Computed values

HfAu2In (space group P4/mmm) by r2SCAN-L → volume 20.0 A^3/atom [lab value: HfAu2In (Fm-3m): volume 17.28 Å³/atom (diffraction)]
TiGe (space group No. 63) by HSEsol → volume 15.4 A^3/atom
MgNi₂B₂ (space group No. 139) by r2SCAN+rVV10 → volume 9.7 A^3/atom
BaMg (space group No. 51) by r²SCAN → volume 42.0 A^3/atom